crystal & symmetry & case & measured & functional & remark & result \\
\hline
Sn$_{2}$Pt$_{4}$LuLa$_{3}$ & Amm2, #38 & - & - & GGA-PBEsol & - & density of states within about 0.2 eV of the Fermi level 0.549 states/eV per atom \\
CdZn$_{2}$Mg$_{3}$Se$_{3}$Te$_{3}$ & Cm, #8 & - & - & HSE12s & - & calculated smallest direct gap 2.297 eV \\
D03 SnNi$_{3}$ & - & - & - & GGA-PBEsol & - & density of states within about 0.2 eV of the Fermi level 0.690 states/eV per atom; mean Fermi velocity 4.708 10⁵ m/s \\
Ga$_{3}$Fe$_{2}$Ce & P6/mmm, #191 & - & - & r²SCAN+SOC & doubtful & net moment 0.02 μB/atom \\
Al$_{2}$Cu$_{2}$Co & I4/mmm, #139 & - & - & AM05 & - & calculated band gap 0.00 eV \\
triclinic CuWO4 & P-1 & at 1.5 GPa & CuWO4 (P-1) at ambient pressure: volume = 11.10 Å³/atom (diffraction) & PET-OMat-S (machine-learned potential) & - & volume 11.5 Å³/atom \\
Ti2PtAl3 & R-3m & - & - & r²SCAN & - & volume 15.6 Å³/atom \\
SnGe3O6 & R3 & - & - & rev-vdW-DF2 & - & energy of formation -1.56 eV/atom \\
Al$_{3}$Ga$_{4}$P$_{3}$Sb$_{4}$ & R3m, #160 & - & - & r²SCAN & - & energy of formation -0.30 eV/atom \\
VTaSSe$_{3}$ & P3m1, #156 & - & - & optB88-vdW & - & net moment 0.13 μB/atom \\
NiZrGe$_{4}$ & P4/mmm, #123 & (001)-plane biaxial strain: +1% & - & GGA-PBEsol & - & density of states within about 0.2 eV of the Fermi level 0.449 states/eV per atom; energy relative to the unstrained cell 1.243 meV/atom; mean in-plane stress, positive in tension 1.341 GPa \\
Rh$_{3}$Co$_{2}$Ru$_{3}$ & Pmm2, #25 & - & - & PBEsol+DMFT & - & largest lasting moment of a d shell in the paramagnet 0.659 μB; largest instantaneous moment of a d shell 1.640 μB; mass enhancement of the quasiparticles 1.553 \\
ordered Mg$_{0.6}$Hg$_{0.4}$Se$_{0.2}$Te$_{0.8}$ & R3m, #160 & (0001)-plane biaxial strain: -2% & - & HSE & - & calculated smallest direct gap 1.193 eV; energy relative to the unstrained cell 6.381 meV/atom; mean in-plane stress, positive in tension -1.575 GPa \\
ordered In$_{0.25}$Al$_{0.75}$As$_{0.25}$Sb$_{0.75}$ & P3m1, #156 & - & - & r²SCAN & - & hole mass (harmonic mean over directions) 0.198 m_e \\
RuIrCo4 & C2/m & - & - & PBEsol+SOC & - & net moment 1.26 μB/atom \\
Mg4RuAg3 & P4/mmm & - & - & PBEsol+DMFT & - & largest lasting moment of a d shell in the paramagnet 0.267 μB; largest instantaneous moment of a d shell 1.341 μB; mass enhancement of the quasiparticles 1.227 \\